formula & symmetry & case & method & remark & result & experiment \\
\hline
InZrLa$_2$O & P4/mmm, #123 & - & MACE-MPA-0 (machine-learned potential) & - & Voigt–Reuss–Hill shear modulus 30.78 GPa; aggregate Young's modulus Y (VRH) 81.30 GPa; C$_{11}$ 119.0 GPa; C$_{12}$ 31.64 GPa; C$_{13}$ 65.72 GPa; C$_{33}$ 131.2 GPa & - \\
Ti-Mo-Sn compound Ti$_{2}$MoSn & P4/mmm & - & PET-OMat-S (machine-learned potential) & - & Voigt–Reuss–Hill shear modulus 50.17 GPa; aggregate Young's modulus Y (VRH) 133.7 GPa; C$_{11}$ 196.9 GPa; C$_{12}$ 100.9 GPa; C$_{13}$ 104.6 GPa; C$_{33}$ 181.2 GPa & - \\
Cs$_{3}$KAuI$_{2}$Cl & Pm & - & SevenNet-l3i5 (machine-learned potential) & - & Voigt–Reuss–Hill shear modulus 3.48 GPa; aggregate Young's modulus Y (VRH) 9.24 GPa; Poisson's ratio (Hill) 0.329; aggregate compressional wave velocity V$_{P}$ 1.887 km/s; polycrystalline transverse sound velocity 0.952 km/s; Debye temperature Θ$_{D}$ from the average sound velocity 86.26 K & - \\
Li2ZnBr3Cl & Cm & - & DFT-PBEsol & - & Voigt–Reuss–Hill shear modulus 6.30 GPa; aggregate Young's modulus Y (VRH) 16.59 GPa; highest Γ-point phonon frequency of the simulation cell 355.0 cm⁻¹; mixing energy relative to Li$_{2}$ZnBr$_{4}$ and Li$_{2}$ZnCl$_{4}$ in the P-42m structure 1.27 meV per atom; Poisson's ratio (Hill) 0.316; aggregate compressional wave velocity V$_{P}$ 2.673 km/s & - \\
low quartz (SiO$_{2}$) & - & P = 1.5 GPa & DFT-r2SCAN & - & Voigt–Reuss–Hill shear modulus 44.09 GPa; aggregate Young's modulus Y (VRH) 100.2 GPa; C$_{11}$ 90.01 GPa; C$_{12}$ 18.79 GPa; C$_{13}$ 19.52 GPa & SiO2 (quartz, P3121) at ambient pressure: shear modulus 29.47 GPa (single crystal, for shear mode of quartz microbalance plate, not isotropic average), Young's modulus 76 GPa (single crystal, whisker, tensile along whisker axis), C13 11.91 GPa (single crystal, constant electric field); SiO2 (quartz, trigonal, P3121) at ambient pressure: C12 7.04 GPa (single crystal, 298 K); SiO2 (α-quartz, P3121) at ambient pressure: C11 86.05 GPa (single crystal, 298 K) \\
K$_{4}$H$_{3}$Br & Pmmm & - & DFT (LDA) & - & Voigt–Reuss–Hill shear modulus 10.89 GPa; aggregate Young's modulus Y (VRH) 27.09 GPa; highest Γ-point phonon frequency of the simulation cell 699.2 cm⁻¹; Poisson's ratio (Hill) 0.244; aggregate compressional wave velocity V$_{P}$ 3.992 km/s; polycrystalline transverse sound velocity 2.323 km/s & - \\
BaSr$_{2}$O$_{3}$ (barium strontium oxide) & P-3m1 & - & DFT-PBEsol & - & Voigt–Reuss–Hill shear modulus 50.33 GPa; aggregate Young's modulus Y (VRH) 126.6 GPa; C$_{11}$ 150.3 GPa; C$_{12}$ 52.03 GPa; C$_{13}$ 56.72 GPa & - \\
Mg-Y-Al-Pb compound MgYAlPb$_{2}$ & P3m1 & - & PET-OMat-S (machine-learned potential) & - & Voigt–Reuss–Hill shear modulus 19.56 GPa; aggregate Young's modulus Y (VRH) 51.48 GPa; C$_{11}$ 75.86 GPa; C$_{12}$ 34.13 GPa; C$_{13}$ 31.70 GPa; C$_{33}$ 73.36 GPa & - \\
Cu-Au-In compound CuAu$_{2}$In & P4/mmm & - & PET-OMAD-S (machine-learned potential) & - & Voigt–Reuss–Hill shear modulus 17.53 GPa; aggregate Young's modulus Y (VRH) 50.23 GPa; C$_{11}$ 139.4 GPa; C$_{12}$ 106.8 GPa; C$_{13}$ 121.9 GPa; C$_{33}$ 145.4 GPa & - \\
SrMgZn$_{2}$Si$_{2}$ (strontium magnesium zinc silicide) & P-3m1 & - & PET-OMat-S (machine-learned potential) & - & Voigt–Reuss–Hill shear modulus 24.14 GPa; aggregate Young's modulus Y (VRH) 62.72 GPa; C$_{11}$ 139.5 GPa; C$_{12}$ 40.51 GPa; C$_{13}$ 32.81 GPa; C$_{33}$ 47.00 GPa & - \\
Ni$_{6}$GeSi$_{2}$ & P-62m & - & SevenNet-0 (machine-learned potential) & - & Voigt–Reuss–Hill shear modulus 42.91 GPa; aggregate Young's modulus Y (VRH) 119.4 GPa; C$_{11}$ 244.1 GPa; C$_{12}$ 169.1 GPa; C$_{13}$ 164.7 GPa; C$_{33}$ 190.3 GPa & - \\
Y2O2ClBr & P4mm & - & MACE-MPA-0 (machine-learned potential) & doubtful: it relaxed to a cell whose proportions differ from the given one's by over 8% & Voigt–Reuss–Hill shear modulus 21.89 GPa; aggregate Young's modulus Y (VRH) 53.72 GPa; C$_{11}$ 133.4 GPa; C$_{12}$ 28.94 GPa; C$_{13}$ 11.60 GPa; C$_{33}$ 23.55 GPa & - \\
Er-Au compound ErAu$_{5}$ & F-43m & - & SevenNet-0 (machine-learned potential) & - & Voigt–Reuss–Hill shear modulus 16.01 GPa; aggregate Young's modulus Y (VRH) 45.87 GPa; C$_{11}$ 123.1 GPa; C$_{12}$ 108.7 GPa; C$_{44}$ 27.11 GPa; Poisson's ratio (Hill) 0.433 & - \\
SrSc$_{2}$HfO$_{6}$ (strontium scandium hafnium oxide) & P-3m1 & - & DFT-PBEsol & - & Voigt–Reuss–Hill shear modulus 51.14 GPa; aggregate Young's modulus Y (VRH) 137.9 GPa; C$_{11}$ 210.4 GPa; C$_{12}$ 109.6 GPa; C$_{13}$ 118.4 GPa & - \\
PdNi2Al & P4/mmm & - & EAM (force field) & - & Voigt–Reuss–Hill shear modulus 35.75 GPa; aggregate Young's modulus Y (VRH) 95.86 GPa; C$_{11}$ 128.3 GPa; C$_{12}$ 78.65 GPa; C$_{13}$ 91.19 GPa; C$_{33}$ 124.5 GPa & - \\
GeSi$_{4}$C$_{5}$ & I-4 & - & PET-OMAD-S+D3(BJ) (machine-learned potential) & - & Voigt–Reuss–Hill shear modulus 168.4 GPa; aggregate Young's modulus Y (VRH) 399.9 GPa; C$_{11}$ 402.3 GPa; C$_{12}$ 99.44 GPa; C$_{13}$ 136.9 GPa; C$_{33}$ 366.4 GPa & - \\
BaSrF$_{4}$ (barium strontium fluoride) & P4/nmm & superlattice period 2 + 2 & PET-MAD-S 1.6 (machine-learned potential) & - & Voigt–Reuss–Hill shear modulus 31.17 GPa; aggregate Young's modulus Y (VRH) 80.87 GPa; Poisson's ratio (Hill) 0.297; aggregate compressional wave velocity V$_{P}$ 4.825 km/s; polycrystalline transverse sound velocity 2.592 km/s; Debye temperature Θ$_{D}$ from the average sound velocity 329.1 K & - \\
Sc$_{2}$O$_{3}$ (scandium oxide) & R-3 & - & PET-OMAD-S (machine-learned potential) & - & Voigt–Reuss–Hill shear modulus 77.08 GPa; aggregate Young's modulus Y (VRH) 196.1 GPa; C$_{11}$ 311.1 GPa; C$_{12}$ 123.5 GPa; C$_{13}$ 74.33 GPa; C$_{33}$ 185.5 GPa & Sc2O3 (Ia-3): Young's modulus 221 GPa; Sc2O3 (cubic, Ia-3): shear modulus 90 GPa (293 K) \\
Hf$_{3}$MoN$_{4}$ (hafnium molybdenum nitride) & Pmm2 & - & PET-OMAD-S (machine-learned potential) & - & Voigt–Reuss–Hill shear modulus 146.0 GPa; aggregate Young's modulus Y (VRH) 369.8 GPa; Poisson's ratio (Hill) 0.267; aggregate compressional wave velocity V$_{P}$ 5.928 km/s; polycrystalline transverse sound velocity 3.343 km/s; Debye temperature Θ$_{D}$ from the average sound velocity 498.9 K & - \\
Cd$_{4}$SSe$_{2}$Te & R3m & - & MACE-MPA-0 (machine-learned potential) & - & Voigt–Reuss–Hill shear modulus 13.35 GPa; aggregate Young's modulus Y (VRH) 35.99 GPa; C$_{11}$ 61.19 GPa; C$_{12}$ 29.54 GPa; C$_{13}$ 26.29 GPa; C$_{33}$ 67.81 GPa & - \\
La-Y-Ni compound La$_{3}$YNi$_{4}$ & Cm & - & MACE-MPA-0 (machine-learned potential) & - & Voigt–Reuss–Hill shear modulus 14.65 GPa; aggregate Young's modulus Y (VRH) 40.41 GPa; highest Γ-point phonon frequency of the simulation cell 147.3 cm⁻¹; mixing energy relative to LaNi and YNi in the Cmcm structure 6.346 meV per atom; Poisson's ratio (Hill) 0.379; aggregate compressional wave velocity V$_{P}$ 3.296 km/s & - \\
InB$_{6}$P$_{7}$ & Imm2 & - & MACE-MPA-0 (machine-learned potential) & - & Voigt–Reuss–Hill shear modulus 58.40 GPa; aggregate Young's modulus Y (VRH) 150.3 GPa; Poisson's ratio (Hill) 0.287; Vickers hardness H$_{V}$ from an empirical formula 8.818 GPa; aggregate compressional wave velocity V$_{P}$ 7.383 km/s; polycrystalline transverse sound velocity 4.038 km/s & - \\
CdZnSn$_{2}$Sb$_{4}$ (cadmium zinc tin antimonide) & I-4 & - & SevenNet-l3i5 (machine-learned potential) & - & Voigt–Reuss–Hill shear modulus 9.45 GPa; aggregate Young's modulus Y (VRH) 26.18 GPa; C$_{11}$ 47.10 GPa; C$_{12}$ 33.49 GPa; C$_{13}$ 33.36 GPa; C$_{33}$ 48.25 GPa & - \\
K-Mg-Bi compound KMg$_{4}$Bi$_{3}$ & R-3m & - & DFT-PBEsol & - & Voigt–Reuss–Hill shear modulus 15.55 GPa; aggregate Young's modulus Y (VRH) 38.81 GPa; C$_{11}$ 54.77 GPa; C$_{12}$ 23.21 GPa; C$_{13}$ 11.94 GPa; C$_{33}$ 36.23 GPa & - \\